Calculated properties

Q: What does GGA-PBEsol give for neutral Pt on the S site in a sheet of PtS2 (36-atom cell)?
A: The calculated widest gap in the density of states around EF is 1.658 eV and the calculated occupied-unoccupied gap is 1.658 eV.

Q: What does HSE give for a Si atom occupying an O lattice site (next to 3 Ga) in InGaZnO4 in R3m (1 in 28)?
A: The calculated widest gap in the density of states around EF is 1.464 eV and the calculated occupied-unoccupied gap is 1.458 eV.
Measurements on undoped InGaZnO4 (R-3m) find a band gap of 3.27 eV (powder, optical gap).

Task: estimate the DD-PBE0 result for a Ti atom occupying a La lattice site (8-fold site) in monoclinic La2SiO5 (1 in 8).
Answer: calculated widest gap in the density of states around EF 4.645 eV, calculated occupied-unoccupied gap 4.645 eV, cell spin magnetic moment 1 Bohr magnetons and maximum spin magnetic moment on a single atom 0.750 Bohr magnetons
When La2SiO5 (P21/c) is measured, the optical gap is 4.94 eV (undoped, indirect Tauc plot, diffuse reflectance).

Task: estimate the HSE result for Ga4AlP2As3 in Imm2.
Answer: calculated widest gap in the density of states around EF 1.938 eV and calculated occupied-unoccupied gap 1.938 eV

Q: What does BEEF-vdW give for Cd3HgZn3S7 in R3m?
A: The calculated widest gap in the density of states around EF is 0.814 eV and the calculated occupied-unoccupied gap is 0.814 eV.

Q: What does HISS give for orthorhombic GeS?
A: The calculated widest gap in the density of states around EF is 1.972 eV and the calculated occupied-unoccupied gap is 1.972 eV.
Experimentally, GeS (Pnma) has a band gap of 1.69 eV (orthorhombic layered, 80 K, optical absorption).

Q: What does DFT-LDA give for MgCd2Zn4O7 in Cm?
A: The calculated widest gap in the density of states around EF is 0.524 eV and the calculated occupied-unoccupied gap is 0.524 eV.

Q: What does N12-SX give for GaNbO4 in I-4?
A: The calculated widest gap in the density of states around EF is 6.908 eV and the calculated occupied-unoccupied gap is 6.908 eV.